C3H9NOSi (P21/c): theory against experiment

Volume: calculated: r²SCAN+rVV10 9.29 Å³/atom | measured: 10.21 Å³/atom (293 K, diffraction)